Computed values

When unstrained ZnS (F-43m) is measured, the volume is 19.09 Å³/atom (diffraction).
Task: estimate the PW91 result for zincblende zinc sulphide (F4̄3m, no. 216) (-1% strain applied along the [111] axis).
Answer: cell volume per atom 20.4 A^3/atom

Task: estimate the PBEsol result for Ta₂NbWO₈ (Imm2, no. 44) (+0.8% biaxial strain parallel to (001)).
Answer: cell volume per atom 11.6 A^3/atom

Task: estimate the PBEsol result for Pb₂Cd₃S₄Se (Imm2, no. 44) (-0.75% biaxial strain parallel to (001)).
Answer: cell volume per atom 28.9 A^3/atom

Q: What does PBE give for Zn₃SSe₂ (I4̄m2, no. 119)?
A: The cell volume per atom is 22.6 A^3/atom.

Q: What does MACE-MPA-0+D3(BJ) (machine-learned potential) give for SrTi₂SnO₆ (P4/mmm, no. 123)?
A: The cell volume per atom is 12.1 A^3/atom.

Task: estimate the PBEsol result for strontium lanthanum gallate (I4mm, no. 107) (-1.5% biaxial strain parallel to (100)).
Answer: cell volume per atom 12.9 A^3/atom

Q: What does PBE give for Ca₅Ni₂Cd (I4/mcm, no. 140)?
A: The cell volume per atom is 27.5 A^3/atom.

Q: What does r2SCAN+rVV10 give for Cs2PbCdBr6 (Pmm2) (remark: doubtful)?
A: The cell volume per atom is 37.0 A^3/atom.